compound & space group & case & measured & functional & V/N [Å^3/atom] \\
\hline
lutetium manganese telluride LuMn$_{2}$Te$_{5}$ & P4/nmm & - & - & r²SCAN & 31.1 \\
Cr3CN & Cmcm & - & - & r²SCAN & 9.7 \\
BeB$_{2}$C$_{2}$ & Imm2 & - & - & HSE06 & 7.8 \\
tantalum vanadium carbide Ta$_{3}$VC$_{3}$ & R3m & - & - & r²SCAN & 11.7 \\
palladium osmium oxide PdOs$_{2}$O$_{6}$ & P4$_{2}$/mnm & - & - & PBEsol & 10.8 \\
Na3WO3F3 & R3 & - & - & r²SCAN & 13.2 \\
intermetallic YNiSn & F$\bar{4}$3m & nonmagnetic calculation & YNiSn (Pnma): volume 20.23 Å³/atom (diffraction) & r²SCAN & 21.8 \\
yttrium iron silicide YFeSi & P4/nmm & - & - & r²SCAN & 18.3 \\
TiOI & Pmmn & - & - & r²SCAN & 22.2 \\
intermetallic LaFeNi$_{2}$ & C2/m & - & - & r²SCAN & 15.8 \\
KLuO2 & P63/mmc & - & - & PBE & 15.7 \\
manganese vanadium oxide MnVO$_{4}$ & Imma & - & - & r²SCAN & 10.3 \\
Na2MnH2O & Cmc21 & - & - & r²SCAN & 14.8 \\
vanadium tribromide & Fddd & - & - & r2SCAN+U+rVV10 & 27.5 \\
intermetallic PaUPt$_{2}$ & F$\bar{4}$3m & - & - & r²SCAN & 19.0 \\
iridium monoboride & P6$_{3}$/mmc & - & - & r²SCAN & 10.9 \\
ordered Zr$_{0.25}$Ti$_{0.75}$Ni$_{3}$ & R$\bar{3}$m & - & - & r²SCAN & 11.8 \\
lead hafnium oxide & R$\bar{3}$c & - & PbHfO3 (Pbam): volume 13.97 Å³/atom (diffraction) & PBE & 14.3 \\
zinc chromium fluoride ZnCr$_{2}$F$_{12}$ & R$\bar{3}$ & - & - & r2SCAN+U & 12.4 \\
intermetallic U$_{2}$Be & P6/mmm & - & - & r²SCAN & 15.8 \\
iron tungsten chloride FeWCl$_{6}$ & C2/c & - & - & r2SCAN+U+rVV10 & 24.2 \\
intermetallic Hf$_{2}$MnIr & Cmcm & - & - & r²SCAN & 16.5 \\
potassium fluorotrioxochromate(VI) & Cc & - & - & r2SCAN+rVV10 & 15.5 \\
P$_{14}$S$_{6}$ & Cm & - & - & r2SCAN+D4 & 25.4 \\
Ba3In2O4S2 & Amm2 & - & - & r2SCAN+rVV10 & 22.4 \\
cerium rhodium aluminum silicide CeRhAl$_{4}$Si$_{2}$ & P4/mmm & - & - & PBE & 17.9 \\
chromium titanium vanadium oxide Cr$_{3}$TiV$_{2}$O$_{12}$ & P1 & - & - & r2SCAN+U & 10.0 \\
PbBiTh4N4 & P-3m1 & - & - & r2SCAN+rVV10 & 22.8 \\
Sc2Nb3Si4 & Pnma & - & - & r²SCAN & 16.8 \\
Li3Cr5O8 & Pm & - & - & r2SCAN+U & 9.6 \\
Eu$_{2}$NBr & R$\bar{3}$m & - & - & r²SCAN & 22.5 \\
Na3AgS2 & R-3c & - & Na3AgS2 (Ibam): volume 23.06 Å³/atom (diffraction) & r²SCAN & 23.1 \\